Simulation summary

I2Pd2Te (space group No. 66) was studied in r2SCAN+rVV10, where its calculated band gap equals 0.08 eV.
In the lab, CuGaO2 (R-3m) shows a band gap of 2.55 eV (powder, optical absorption). Within HSE06 hybrid DFT, delafossite CuGaO2 is found to have a calculated band gap of 2.50 eV.
H2O2Sr (space group No. 164) was studied in HSE06 hybrid DFT, where its calculated band gap equals 5.57 eV.
Within r2SCAN+rVV10, CaRuGe (space group P4/nmm) is found to have a calculated band gap of 0.00 eV.
F24Ge2Sn4Ti3 (space group No. 14) was studied in rev-vdW-DF2, where its calculated band gap equals 2.85 eV.
Within r2SCAN+rVV10, CsI3In (space group No. 221) is found to have a calculated band gap of 0.00 eV.
CuGaTe3Zn (space group No. 20) was studied in HSE06 hybrid DFT, where its calculated band gap equals 1.48 eV.
Na3VOS3 (space group R3m) was studied in HSE06 hybrid DFT, where its calculated band gap equals 2.00 eV.